Computed values

PET-OMAD-S (machine-learned potential) gives SrBiO2I (Cmcm) (-1.5% uniaxial strain along [100], other dimensions held) (remark: without LO-TO splitting) a top zone-centre optical mode of 511 cm-1. HSE03 predicts that tetragonal PbTiO3 (P4mm) has a theoretical band gap of 2.66 eV. HSE06@PBE predicts that GaAlN2 (Cm) (+2% biaxial strain in the (001) plane) has a theoretical band gap of 3.79 eV. PBEsol gives MoSiC2 (R3m) (+2.4% biaxial strain in the (10-10) plane) a theoretical band gap of 0.00 eV. rVV10 gives Pt2Si3C3Sn2 (P3m1) a V/N of 15.5 Å³/atom. PBEsol predicts that CsYO2 (P63/mmc) has a hole conductivity effective mass (directional harmonic mean) of 1.047 m0. RPBE+D3 gives rock-salt RbF (Fm-3m) ((110)-plane biaxial strain: -3%, cell clamped out of plane) an energy relative to the unstrained structure of 8.964 meV/atom and a mean in-plane normal stress in the tension-positive convention of -1.710 GPa. PET-OMat-S (machine-learned potential) gives AgMg6Sb (Amm2) (remark: without LO-TO splitting) a top zone-centre optical mode of 259 cm-1. PBE+rVV10L predicts that ordered MnS0.5Se0.5 (P4mm) has a net magnetization of 0.00 μB/atom. PBE gives Cu3NiIr2 (P-3m1) an electronic density of states near the Fermi level (within about 0.2 eV) of 1.007 states/eV per atom, a spin polarization around the Fermi energy of -18.47 % and a largest local magnetic moment (spin contribution) of 0.602 Bohr magnetons. Experiment gives unstrained Bi2EuO4Br (P4/mmm) a volume of 17.46 Å³/atom (diffraction). PBE predicts that Bi2EuO4Br (P4/mmm) (biaxial ε_∥ = -1.2%, (001) plane) has a V/N of 18.1 Å³/atom. PBE gives Ni3Pt (P2/m) (at 8 gigapascals) a theoretical band gap of 0.00 eV.